When ordered Hf0.5Zr0.5O2(010) surface (Pc) (15.1 Å thin film) is calculated with SCAN, the electron affinity χ is 3.48 eV. When InAl2As3(11-20) surface (P3m1) (8.2 Å thin film) is calculated with PBEsol, the electron affinity χ is 4.16 eV. When a sheet of CdTiBrCl5 is calculated with HSE03, the electron affinity χ is 5.35 eV. We ran HSE06@PBE on CSi2N4(010) surface (P2_1/m) (4.1 Å thin film) and found that its electron affinity χ is 4.41 eV. We ran AM05 on the (001) surface of beta-TaNO (P21/c) (10.2 Å film) and found that its electron affinity χ is 4.91 eV. In the lab, GeSe (Pnma) shows an electron affinity of 4.27 eV (ionisation energy less the band gap). When an isolated sheet of α-GeSe (2 ML) is calculated with rev-vdW-DF2, the electron affinity χ is 3.70 eV. When a (010) surface slab of Ta2O5 (with a thickness of about 13 Å) is calculated with PBEsol, the electron affinity χ is 4.75 eV. We ran PBE0@PBE on Al2GaP2As(11-20) surface (P3m1) (5.9 Å thin film) and found that its electron affinity χ is 4.49 eV.